{"formula": "orthorhombic Ni2B", "sg": "Cmce", "case": "(111) surface, no spin", "xc": "r²SCAN", "work function [eV]": 4.74}
{"formula": "orthorhombic Pd8Au7In3", "sg": "Amm2", "case": "(010) surface", "xc": "r²SCAN+rVV10", "work function [eV]": 4.87}
{"formula": "hexagonal NiPt", "sg": "P63/mmc", "case": "(20-21) surface", "xc": "r²SCAN", "work function [eV]": 5.17}
{"formula": "trigonal PtSn4", "sg": "P3121", "case": "(01-12) surface", "xc": "r²SCAN", "work function [eV]": 4.29, "lab value": "PtSn4 (orthorhombic PtSn4, Ccce): work function 4.7 eV (film, (010) face, photoemission secondary electron cut-off)"}